| Compound | Space group | Case | Theory | Remark | Result | expt. |
|---|---|---|---|---|---|---|
| (110)-oriented ferroelectric NaNO2 surface | - | 9.1 Å thin film | revTPSS | - | computed smallest direct gap 2.821 eV | bulk NaNO2 (Imm2): optical gap 3.22 eV (77 K, optical absorption onset) |
| SnSiGe2 | R3m | In substituting for Sn, 1 in 7 | PET-OMat-S (machine-learned potential) | - | substitution energy 0.31 eV | - |
| trigonal In4Se3S | P3m1, No. 156 | neutral missing Se atom (site 1 of 3), 32 atoms/cell | HSE06@PBE | - | computed widest gap near the Fermi level 0.826 eV; computed gap between filled and empty levels 0.826 eV | - |
| orthorhombic Pd3P | Pnma, No. 62 | S substitutional on P, 1 of 8 replaced | PET-OMAD-S (machine-learned potential) | - | substitution energy 1.24 eV | - |
| orthorhombic La2Cl3I3 | Amm2, No. 38 | neutral O interstitial, 24-atom cell, μi = μi(pure element) | r2SCAN+D3(BJ)-ATM | doubtful: it includes the strain energy of another functional's geometry | formation energy -0.13 eV | - |
| orthorhombic Co3Fe2Ni | Pmm2, No. 25 | - | DFT-PBEsol | - | computed band gap 0.00 eV | - |
| trigonal GeSi3C4 | P3m1, No. 156 | In substitutional on Si (site 2 of 3), 8.33% In substitution | DFT-PBEsol | - | lattice constant a 3.140 Å; lattice constant c 10.35 Å; mean distance from the doped site to its 4 nearest neighbours 2.123 Å; change in volume per atom 3.042 % | - |
| (11-20)-oriented rhombohedral Sn2CGe surface | R3m, No. 160 | 4.0 Å thin film | RPBE | - | electron affinity 3.88 eV | - |
| beta-BaZn2As2 | I4/mmm | neutral As vacancy, 25-atom cell | DFT-r2SCAN | doubtful | density of states within about 0.4 eV of the Fermi level 0.159 states/eV per atom | - |
| H2CdO2 | P-3m1 | - | r2SCAN+D3(BJ) | - | hole mass (harmonic mean over directions) 1.151 m_e | - |
| epsilon-FeSi-type NiSi | - | Al substitutional on Ni, 6.25% Al substitution | DFT-r2SCAN | - | density of states within about 0.4 eV of the Fermi level 0.386 states/eV per atom | - |
| orthorhombic BaO2 | Pnma, No. 62 | neutral missing O atom (site 2 of 2), 24 atoms/cell | DFT-r2SCAN | - | mean outward shift of the defect site's first shell of neighbours -0.293 Å; largest shift of a host atom 0.303 Å | - |
| (100)-oriented MnP-type IrSi surface | - | 11.1 Å thin film | rev-vdW-DF2 | doubtful: it includes the strain energy of another functional's geometry | surface energy 2.91 J/m² | - |
| GeSiO4 | P21 | (001) surface, 7.1 Å film | MACE-MPA-0 (machine-learned potential) | - | surface energy 1.41 J/m² | - |
| monoclinic AuSn4 | C2/c, No. 15 | neutral missing Au atom, 30 atoms/cell | DFT-r2SCAN | - | mean outward shift of the defect site's first shell of neighbours -0.179 Å; largest shift of a host atom 0.272 Å | - |
| TiMo2 | Fmmm | (010) surface, 9.1 Å film | DFT-r2SCAN | doubtful: it includes the strain energy of another functional's geometry | surface energy 2.56 J/m² | - |